Simulation summary

| compound | space group | system | theory | remark | result | experiment |
|---|---|---|---|---|---|---|
| WMo3Te8 | No. 44 | - | rev-vdW-DF2 | doubtful | effective mass of electrons 0.48 m_e | - |
| AuSn8Sb | No. 21 | - | revTPSS | doubtful: it includes the strain energy of another functional's geometry | formation energy per atom -0.1 eV per atom | - |
| BaSrZr2O6 | No. 38 | - | PBEsol | without LO-TO splitting | highest optical phonon frequency at Γ 754 1/cm | - |
| B1 gadolinium nitride | - | (110) biaxial strain, ε_∥ = +1%, ε_⊥ = 0 | r2SCAN+D3(BJ) | - | largest single-site spin moment (m_max) 6.791 μB | GdN (Fm-3m): ordered moment = 7 μB (film, 79.4 nm, for Gd, SQUID saturation magnetisation) |
| BSb (boron antimonide) | No. 139 | - | PBE | - | calculated energy gap 0.0 eV | - |
| BaSc2SnO6 | No. 155 | P = 16 GPa | r2SCAN | - | calculated E_g (direct) 1.820 eV | - |
| SrCaVO4 | No. 107 | - | PBE | - | unit-cell edge length a 3.782 angstrom; unit-cell parameter c 12.45 angstrom; density 4.526 g cm⁻³; average nearest-neighbor distance ⟨d_NN⟩ 2.065 angstrom | - |
| Fe3CoPt4Ni4 | Pmm2 | +2% uniaxial strain along [100] | PBEsol | - | density of states within about 0.4 eV of the Fermi energy 0.912 states/eV per atom; degree of spin polarisation around E_F -52.57 %; largest single-site spin moment (m_max) 3.065 μB | - |
| Ge3C | P2/m | - | PBE | - | density of states within about 0.2 eV of the Fermi energy 0.167 states/eV per atom | - |
| TaVMoO8 | No. 8 | P = 5 GPa | PBEsol | - | volume 13 Å³/atom | - |
| GaAlSb2 | No. 160 | under biaxial strain of +1% in the (0001) plane | LDA | without LO-TO splitting | highest optical phonon frequency at Γ 322 1/cm | - |
| Cs2SnGeI6 | No. 83 | uniaxial strain ε = -1% along [001] | PBE | - | calculated E_g (direct) 0.494 eV | Cs2SnGeI6 (alloy, R3m): band gap = 1.5 eV (film, optical absorption) |
| BaVF7 | No. 11 | - | PBE+U | - | net magnetization 0.0 μB/atom | - |
| alpha-gallium nitride | - | - | PET-MAD-S 1.6 (machine-learned potential) | - | formation energy per atom -0.7 eV per atom | formation enthalpy = -37.7 kcal/mol, or -0.817 eV/atom (N2 equilibrium pressure) |
| rhombohedral bismuth ferrite | - | (0001) biaxial strain, ε_∥ = -2.25%, ε_⊥ = 0 | HSE06 | - | net magnetization 0.0 μB/atom | BiFeO3 (perovskite): saturation moment per atom = 0.01 μB (in a saturating field, 5 K, weak ferromagnetism of canted antiferromagnet, epitaxial film, SQUID magnetometry) |
| MoReS4 | No. 187 | - | rev-vdW-DF2 | - | density 6.433 g cm⁻³; average nearest-neighbor distance ⟨d_NN⟩ 2.409 angstrom; unit-cell edge length a 3.176 angstrom; unit-cell parameter c 12.13 angstrom; average S-site bond length (3 nearest neighbors) 2.409 angstrom | - |
| MnFeB8 | No. 10 | - | PBE | doubtful | density of states within about 0.2 eV of the Fermi energy 0.190 states/eV per atom; degree of spin polarisation around E_F -12.38 % | - |
| Y2Mn2O7 | Fd-3m | - | r2SCAN+rVV10 | - | effective mass of electrons 1.02 m_e | - |
| BaScAg2Sb4 | No. 99 | - | PET-OMAD-S (machine-learned potential) | - | shear modulus (VRH average) 22.30 GPa; Hill-averaged Young's modulus 58.93 GPa; elastic constant C11 80.78 GPa; elastic constant C12 50.62 GPa; elastic constant C13 43.28 GPa; elastic constant C33 64.30 GPa | - |
| TlGaTe2 (thallium gallium telluride) | No. 140 | uniaxial strain ε = -3% along [001] | HSE06@PBE | - | calculated E_g (direct) 0.561 eV | - |
| MoSiC2 | No. 115 | under biaxial strain of +2% in the (001) plane | LDA | - | calculated energy gap 0.0 eV | - |
| Ga2PAs | No. 156 | under biaxial strain of +1.5% in the (0001) plane | PBEsol | - | volume 22 Å³/atom | - |
| VSnS4 | No. 156 | under biaxial strain of -0.5% in the (0001) plane | LDA | - | net magnetization 0.2 μB/atom | - |
| BiIn2GaO6 | No. 146 | - | vdW-DF | - | effective mass of electrons 0.76 m_e | - |
| tetragonal SRO | No. 140 | under biaxial strain of +2.25% in the (001) plane | PW91 | - | density of states within about 0.2 eV of the Fermi energy 0.750 states/eV per atom; degree of spin polarisation around E_F -25.95 %; largest single-site spin moment (m_max) 0.537 μB | unstrained SrRuO3 (Pnma): ordered moment = 1.4 μB (for Ru, neutron powder diffraction) |
| YLuGa2O6 | No. 121 | P = 7.5 GPa | PET-MAD-S 1.6 (machine-learned potential) | - | volume 10 Å³/atom | - |
| Fe2SeTe | - | sheet | RPBE | doubtful | electron work function 4.6 eV | - |
| LuYZrTa | No. 25 | P = 2 GPa | r2SCAN | - | distance from Zr to its farthest first-shell neighbor 3.534 angstrom; relative volume variation -2.451 % | - |
| CuInO3 | No. 160 | uniaxial strain ε = -1.6% along [0001] | PBEsol | - | average lateral strain 0.620 % | - |
| Ba2TiSnO6 | No. 123 | under biaxial strain of +4.5% in the (001) plane | rigid-ion Morse (force field) | - | volume 14 Å³/atom | - |
| Na3Cl2I | P-6m2 | - | GW (G0W0@PBE) | - | calculated E_g (direct) 4.628 eV | - |
| Mn3S2Se | No. 119 | magnetic moments reversed on every other (100) plane | revPBE | - | largest single-site spin moment (m_max) 4.438 μB; energy relative to the FM-initialized state -228.0 meV per Mn atom | - |